AgZn2GaS4 (I-42m), (102) surface; r2SCAN; IP: 6.05 eV
tetragonal HfGeO₄ (I4₁/a, tetragonal), (001)-oriented surface; r2SCAN+rVV10; semi-local DFT electron affinity (EA): 3.10 eV; semilocal ionisation potential IP = E_vac − EV: 8.09 eV
antiperovskite Nd3InN (Pm-3m), (100) surface; r2SCAN (remark: on the Nd2N side of (100), N next to Nd, H to N and Nd); r²SCAN barrier height ΔE‡ for dissociating adsorbed NH₃: 0.61 eV; r2SCAN transition-state energy for NH₃ dissociation: -0.141 eV
tetragonal Li₂HgSnSe₄ (I4̄2m, tetragonal); r2SCAN+rVV10; volume per atom: 25.7 Å3/atom
Ba2Hf3O8 (C2/m); a fit to the RPA's screening (on r2SCAN's bands); screening wave vector: 1.37 Å⁻¹
triclinic Mg₇SnSb₈F₄₀ (P1, triclinic); r2SCAN; crystal density: 4.24 g/cm^3; energy above the lowest-energy combination of other phases: 50 meV atom⁻¹; atomisation energy per atom: 4.20 eV per atom
orthorhombic DyCoCd (Cmcm, orthorhombic), (170)-oriented surface; r2SCAN; electron work function: 3.71 eV
cubic PbLa₃I₃ (I4₁32, cubic), (100)-oriented surface; r2SCAN (remark: on (100), C next to La, H to La and Pb); r²SCAN barrier height ΔE‡ for dissociating adsorbed CH₄: 1.37 eV; kinetic barrier to dissociative adsorption of CH₄ gas with the r2SCAN meta-GGA: 1.172 eV; r2SCAN transition-state energy for CH₄ dissociation: 1.17 eV
hexagonal BaPd₃Au₂ (P6/mmm, hexagonal), (303̄1)-oriented surface; r2SCAN; specific surface energy: 1.14 J m-2
V2Te2O9 (Fdd2); r2SCAN; volume per atom: 13.3 Å3/atom [expt.: volume = 13.21 Å³/atom (diffraction)]
delafossite CuGaO₂; HSE06; calculated bandgap energy: 2.42 eV [expt.: band gap = 2.55 eV (powder, optical absorption)]
monoclinic Ni₁₅FeSi₈O₃₂ (C2/m, monoclinic); r2SCAN+U; ΔEf: -2.06 eV per atom
triclinic Y₃Mo(PO₄)₄ (P1, triclinic); r2SCAN; crystal density: 4.51 g/cm^3; energy above the lowest-energy combination of other phases: 83 meV atom⁻¹; atomisation energy per atom: 6.12 eV per atom
tetragonal Li₃MgAl₂ (I4₁/amd, tetragonal); r2SCAN+rVV10; ΔEf: -0.15 eV per atom
tetragonal Cu₃InTe₄ (I4̄2m, tetragonal), neutral Cu vacancy (V_Cu); r2SCAN+rVV10; M_tot(with vacancy) − M_tot(pristine): 0.00 μB
orthorhombic NiSi₂P₃ (Imm2, orthorhombic); r2SCAN; crystal density: 3.35 g/cm^3; energy above the lowest-energy combination of other phases: 5 meV atom⁻¹; atomisation energy per atom: 4.34 eV per atom; total DOS at the Fermi energy: 0.20 per eV per atom
tetragonal NiPt₈ (I4/mmm, tetragonal), (211)-oriented surface; r2SCAN; specific surface energy: 1.94 J m-2
rhombohedral Tb₃Fe₂Ni₇ (R3̄m, rhombohedral); r2SCAN; crystal density: 9.54 g/cm^3; energy above the lowest-energy combination of other phases: 10 meV atom⁻¹; total DOS at the Fermi energy: 0.60 per eV per atom
monoclinic Sr₂PdIn₃ (Cm, monoclinic), (001)-oriented surface; r2SCAN; specific surface energy: 0.60 J m-2
triclinic Y₁₇Bi₆GaO₃₆ (P1, triclinic); r2SCANh; magnetization M: 0.00 μ_B/atom
rocksalt LaP, (100)-oriented surface, sites: 1; the study of adsorption in the RPA (on RPBE's orbitals and r2SCAN's structures); hydrogen adsorption energy in the random phase approximation: 0.54 eV; E_ads^RPA(CO): -0.19 eV; RPA adsorption energy of H relative to that of CO: 0.73 eV
rhombohedral Cs₄BaCl₆ (R3̄c, rhombohedral), (213̄1)-oriented surface; r2SCAN+rVV10; specific surface energy: 0.25 J m-2
simonite TlHgAs₃S₆; r2SCAN+rVV10; volume per atom: 24.9 Å3/atom [expt.: volume = 24.63 Å³/atom (diffraction)]
triclinic Ag₁₆In₈Al₈OSe₃₁ (P1, triclinic); HSEsol; ΔEf: -0.66 eV per atom